Computed values

[LDA] Y4Sb3 (R-3m): cell volume per atom = 28.4 A^3/atom [lab value: Y4Sb3 (I-43d): volume 26.47 Å³/atom (diffraction)]
[r²SCAN+U] mullite-type YMn₂O₅: maximum on-site magnetic moment = 3.27 μB, saturation magnetisation μ_0M_s = 0.00 T, energy change from FM to the most stable non-FM ordering = -7 meV per magnetic atom [lab value: YMn2O5 (phase not stated): ordered moment 2.78 μB (for Mn, 4.2 K, Mn4+ site, helical order, neutron diffraction)]
[r²SCAN] Sc3Mg4Al (Immm): bulk elastic modulus = 53 GPa
[r²SCAN+U, with HSE06's ε∞] β-nickel diphosphate: wavenumber of the highest vibrational mode at the Brillouin zone center with TO–LO splitting = 1261 cm^-1